{"formula": "trigonal Ni-Zn-In compound Ni₂ZnIn₂", "sg": "#164", "xc": "DFT (r2SCAN)", "volume [Å3/atom]": 16.1}
{"formula": "hexagonal K₂GdF₆ (potassium gadolinium fluoride)", "sg": "#189", "xc": "DFT (r2SCAN)", "volume [Å3/atom]": 15.2}
{"formula": "orthorhombic BaGe₅ (barium germanide)", "sg": "#74", "xc": "DFT (r2SCAN)", "volume [Å3/atom]": 23.8, "lab value": "volume = 23.24 Å³/atom (293 K, diffraction)"}
{"formula": "AuTeBr7", "sg": "P-1", "xc": "r2SCAN+rVV10", "volume [Å3/atom]": 33.8}
{"formula": "rhombohedral Mn₃Nb(PO₄)₆", "sg": "#146", "xc": "r2SCAN+U", "volume [Å3/atom]": 12.4}
{"formula": "triclinic C₁₂H₇ClFN₃", "sg": "#2", "xc": "r2SCAN+rVV10", "volume [Å3/atom]": 10.4, "lab value": "volume = 11.15 Å³/atom (293 K, diffraction)"}
{"formula": "monoclinic Y₆PdSe₂S₃", "sg": "#12", "xc": "DFT (r2SCAN)", "volume [Å3/atom]": 22.6}
{"formula": "monoclinic TlCuPaS₄ (thallium copper protactinium sulfide)", "sg": "#11", "xc": "DFT (r2SCAN)", "volume [Å3/atom]": 22.7}
{"formula": "Pt2ZnAl", "sg": "P4/mmm", "xc": "DFT (r2SCAN)", "volume [Å3/atom]": 14.3}
{"formula": "tetragonal Sc-Co-Pd-In compound Sc₅Co₂PdIn₂", "sg": "#127", "xc": "DFT (r2SCAN)", "volume [Å3/atom]": 19.2}
{"formula": "hexagonal Y-Mg-Pt compound Y₉Mg₄Pt", "sg": "#194", "xc": "DFT (r2SCAN)", "volume [Å3/atom]": 28.9}
{"formula": "monoclinic C₁₅H₁₅BrN₄", "sg": "#11", "xc": "r2SCAN+rVV10", "volume [Å3/atom]": 9.8}
{"formula": "La3In3Al", "sg": "C2/m", "xc": "DFT (r2SCAN)", "volume [Å3/atom]": 30.1}
{"formula": "NdCrB4", "sg": "Pbam", "xc": "DFT (r2SCAN)", "volume [Å3/atom]": 10.5}
{"formula": "monoclinic zinc germanium nitride", "sg": "#14", "xc": "DFT (r2SCAN)", "volume [Å3/atom]": 11.9, "lab value": "ZnGeN2 (Pna21): volume = 11.40 Å³/atom (diffraction)"}
{"formula": "trigonal K₃NaCu₂F₉ (potassium sodium copper fluoride)", "sg": "#164", "xc": "DFT (r2SCAN)", "volume [Å3/atom]": 13.3}